DFT results

hafnium germanate (space group I4$_1$/a, #88), compare: mixture by RPBE → V$_0$ (RPBE) 10.90 Å³/atom, ΔE$_f$ (RPBE) -2.336 eV atom⁻¹ [lab value: volume = 10.34 Å³/atom (diffraction)]
ScNi4Ge2 (space group P42/mnm), compare: elements by RPBE → V$_0$ (RPBE) 13.97 Å³/atom, ΔE$_f$ (RPBE) -0.475 eV atom⁻¹
Mn$_3$Ir (space group P6$_3$/mmc, #194), compare: elements by RPBE → V$_0$ (RPBE) 13.76 Å³/atom, ΔE$_f$ (RPBE) -0.174 eV atom⁻¹, maximum atomic moment m$_{max}$ at the RPBE level 3.15 μ_B
MgTiRh (space group P4/nmm, #129), compare: mixture by RPBE → V$_0$ (RPBE) 17.03 Å³/atom, ΔE$_f$ (RPBE) -0.557 eV atom⁻¹
C14 Laves phase KAg$_2$, compare: elements by RPBE → V$_0$ (RPBE) 27.21 Å³/atom, ΔE$_f$ (RPBE) -0.020 eV atom⁻¹
Mn$_3$CoSi$_4$ (space group R3, #146), compare: elements by RPBE → V$_0$ (RPBE) 11.55 Å³/atom, ΔE$_f$ (RPBE) -0.433 eV atom⁻¹, maximum atomic moment m$_{max}$ at the RPBE level 0.71 μ_B
Mg$_3$PdCu (space group Cmcm, #63), compare: mixture by RPBE → V$_0$ (RPBE) 17.92 Å³/atom, ΔE$_f$ (RPBE) -0.339 eV atom⁻¹
V$_4$GaC$_2$ (space group Cmcm, #63), compare: mixture by RPBE → V$_0$ (RPBE) 11.59 Å³/atom, ΔE$_f$ (RPBE) -0.421 eV atom⁻¹, maximum atomic moment m$_{max}$ at the RPBE level 0.00 μ_B
SrGa2Ge2O8 (space group C2/c), compare: structure by RPBE → V$_0$ (RPBE) 16.15 Å³/atom, ΔE$_f$ (RPBE) -1.861 eV atom⁻¹ [lab value: SrGa2Ge2O8 (P21/c): volume = 14.67 Å³/atom (diffraction)]
Hf$_3$Si (space group P4$_2$/n, #86), compare: mixture by RPBE → V$_0$ (RPBE) 20.43 Å³/atom, ΔE$_f$ (RPBE) -0.506 eV atom⁻¹
LaPdSb$_2$ (space group P4/nmm, #129), compare: mixture by RPBE → V$_0$ (RPBE) 26.80 Å³/atom, ΔE$_f$ (RPBE) -0.869 eV atom⁻¹
Ba(BF$_4$)F (space group Pmn2$_1$, #31), compare: mixture by RPBE → V$_0$ (RPBE) 15.53 Å³/atom, ΔE$_f$ (RPBE) -3.278 eV atom⁻¹